Compound	Space group	Method	Remark	Result	experimental value
P63mc CdS(11-20) on R-3m CaCN2(11-20)	-	r2SCAN+rVV10 with HSE06 band edges	-	valence band offset ΔEv (positive if lower in CaCN2) -0.0711 eV; conduction band offset ΔEc (positive if lower in CaCN2) -2.73 eV	-
P-421m BaS3(100)/P42/mnm SnO2(110) interface, coincidence cell 2	-	r2SCAN+rVV10 with HSE06 band edges	-	valence band offset ΔEv (positive if lower in SnO2) 2.00 eV; conduction band offset ΔEc (positive if lower in SnO2) 1.60 eV	-
I4/mmm In(101)/P63/mmc PtSn(10-11) junction, coincidence cell 3	-	r2SCAN+rVV10	-	ideal work of separation 2.24 J/m²; shortest nearest-neighbour distance across the interface 2.63 Å; ΔΦ (In relative to PtSn) -1.00 eV	-
I41/amd Mo2N(001)/P-62m TaN(11-20) junction	-	r2SCAN+rVV10	-	shortest nearest-neighbour distance across the interface 2.03 Å	-
F-43m ZnS(110)/Pnma Ca2GeO4(010) interface	-	r2SCAN+rVV10 with HSE06 band edges	-	valence band offset ΔEv (positive if lower in Ca2GeO4) 1.80 eV; conduction band offset ΔEc (positive if lower in Ca2GeO4) -0.247 eV	-
Ta(110) on Sr-ended SrZrO3(101) (orthorhombic perovskite structure)	-	r2SCAN+rVV10	this method failed a lab check: a work of adhesion's change between two substrates	ideal work of separation 1.43 J/m²; interfacial work of adhesion (bounded above by 2γ of the metal) 1.43 J/m²; Young–Dupré contact angle 120 deg	-
Fm-3m Ca(110) on Aea2 Si2CN4(100)	-	r2SCAN+rVV10 with HSE06 band edges	this method failed a lab check: a barrier's change between two metals on one substrate	Schottky barrier Φn 1.58 eV; Schottky barrier Φp 4.19 eV	-
Fm-3m K2SiF6(111)/R-3 MgPdF6(0001) interface	-	r2SCAN+rVV10 with HSE06 band edges	-	valence band offset ΔEv (positive if lower in MgPdF6) -0.126 eV; conduction band offset ΔEc (positive if lower in MgPdF6) 5.84 eV	-
P4/ncc Sr3SiO5(100) on Fm-3m Tl2PtCl6(100)	-	r2SCAN+rVV10	-	ideal work of separation 0.868 J/m²; shortest nearest-neighbour distance across the interface 2.27 Å; potential step due to the interface dipole -2.90 eV	-
V2AlC MAX phase	P63/mmc	r2SCAN	-	E_form -0.59 eV per atom	formation enthalpy -188 kJ/mol, or -0.488 eV per atom (give or take 0.037, at 298 K, from a reaction's equilibrium temperature)
Cmcm La3TaO7(100)/I-43d Bi4Ge3O12(100) interface	-	r2SCAN+rVV10 with HSE06 band edges	-	valence band offset ΔEv (positive if lower in Bi4Ge3O12) 1.72 eV; conduction band offset ΔEc (positive if lower in Bi4Ge3O12) 2.06 eV	-
Cmcm Pd3Te2(010)/F-43m BP(110) junction	-	r2SCAN+rVV10	this method failed a lab check: work of separation	ideal work of separation 1.80 J/m²	-
Pm-3m TmIn3(100) on Im-3m Ta(100)	-	r2SCAN+rVV10	-	ideal work of separation 3.37 J/m²; shortest nearest-neighbour distance across the interface 2.97 Å; ΔΦ (TmIn3 relative to Ta) -0.261 eV	-
VOF3 homobilayer	-	r2SCAN+rVV10	-	W_sep 0.231 J/m²; shear stiffness Ks 37.6 GPa/nm; interlayer gap d_gap (nucleus to nucleus) 1.02 Å	-
P-4m2 AlInAs2(100) [zincblende (110)]/P63/mmc WSe2(0001) interface, coincidence cell 2	-	r2SCAN+rVV10 with HSE06 band edges	-	valence band offset ΔEv (positive if lower in WSe2) -0.0623 eV; conduction band offset ΔEc (positive if lower in WSe2) -0.0798 eV	-
P4/mmm Ba2Nb5O9(001) on I4/mmm K2MgH4(001)	-	r2SCAN+rVV10 with HSE06 band edges	this method failed a lab check: a barrier's change between two metals on one substrate	Schottky barrier Φn 1.48 eV; Schottky barrier Φp 3.12 eV	-
P-31m SrSb2O6(11-20)/Pm-3m SrMnO3(111) junction	-	r2SCAN+rVV10	-	ideal work of separation 2.58 J/m²; shortest nearest-neighbour distance across the interface 1.85 Å; potential step due to the interface dipole 2.19 eV	-
F-43m GaAs(110)/I-42d CuGaSe2(110) interface	-	r2SCAN+rVV10 with HSE06 band edges	-	valence band offset ΔEv (positive if lower in CuGaSe2) 0.347 eV; conduction band offset ΔEc (positive if lower in CuGaSe2) 0.289 eV	-
1L-Mo0.75W0.25Se2/1L-PtSe2	-	r2SCAN+rVV10 with HSE06 band edges	-	conduction band offset ΔEc (positive if lower in PtSe2) 0.327 eV	-
R-3m B13C2(0001)/I4/mcm CuAl2(110) junction	-	r2SCAN+rVV10	-	ideal work of separation 3.02 J/m²; shortest nearest-neighbour distance across the interface 2.09 Å; ΔΦ (B13C2 relative to CuAl2) 0.465 eV	-
Ru(0001)/Bi2O3(010) (bismite structure) interface	-	r2SCAN+rVV10	this method failed a lab check: a work of adhesion's change between two substrates	ideal work of separation 1.14 J/m²; interfacial work of adhesion (bounded above by 2γ of the metal) 1.14 J/m²; Young–Dupré contact angle 130 deg	-
Cmc21 SrBi2Ta2O9(100)/Fm-3m MgS(100) junction	-	r2SCAN+rVV10	-	ideal work of separation 1.15 J/m²; shortest nearest-neighbour distance across the interface 2.01 Å; potential step due to the interface dipole 1.57 eV	-
P63/mmc MoTe2(0001) on Fm-3m GeTe(100)	-	r2SCAN+rVV10 with HSE06 band edges	-	valence band offset ΔEv (positive if lower in GeTe) -0.760 eV; conduction band offset ΔEc (positive if lower in GeTe) 0.167 eV	-
Fm-3m CaF2(111) on P63/mmc InGaO3(0001)	-	r2SCAN+rVV10	-	ideal work of separation 0.798 J/m²; shortest nearest-neighbour distance across the interface 1.86 Å; potential step due to the interface dipole -1.14 eV	-
P6/mmm ThIr5(10-10)/P-3m1 Ge2Sb2Te5(0001) junction	-	r2SCAN+rVV10	-	shortest nearest-neighbour distance across the interface 2.62 Å; potential step due to the interface dipole -0.834 eV	-
Pnma TiSi(210)/Im-3m Ta(100) junction	-	r2SCAN+rVV10	-	ideal work of separation 3.54 J/m²; shortest nearest-neighbour distance across the interface 2.45 Å; ΔΦ (TiSi relative to Ta) 0.498 eV	-
film of Pb on ZnTe(110)	-	r2SCAN	-	interface energy per unit area 0.254 J/m²	-
Mg4TiN4	P-1, triclinic	r2SCAN	-	mass density 3.13 g/cm3; formation energy ΔEcp relative to the most competing phases 34 meV atom⁻¹; cohesive energy (E_coh) 4.58 eV per atom	-
Cu2BeGeSe4	I-4, tetragonal	r2SCAN	-	optical dielectric constant calculated with r2SCAN 10.34	-
I4/mcm Ni2B(110)/Fm-3m KI(100) junction	-	r2SCAN+rVV10	this method failed a lab check: work of separation	ideal work of separation 0.727 J/m²	-
P4/nmm PbBrF(001)/F-43m InP(100) interface	-	r2SCAN+rVV10 with HSE06 band edges	-	valence band offset ΔEv (positive if lower in InP) -2.50 eV; conduction band offset ΔEc (positive if lower in InP) -0.624 eV	-
F-43m GaAs(110)/Pnnm FeAs2(010) junction	-	r2SCAN+rVV10	-	ideal work of separation 0.827 J/m²; shortest nearest-neighbour distance across the interface 2.43 Å; potential step due to the interface dipole -0.525 eV	-